DFT results

In15PtS8Se16 [Cm, no. 8] by hybrid DFT (HSE06) => calculated band gap 1.42 eV
PbSbO2I [I4mm] by evGW0 => calculated band gap 2.56 eV [observed: PbSbO2I (alloy, I4/mmm): band gap = 2.48 eV (UV/Vis diffuse reflectance)]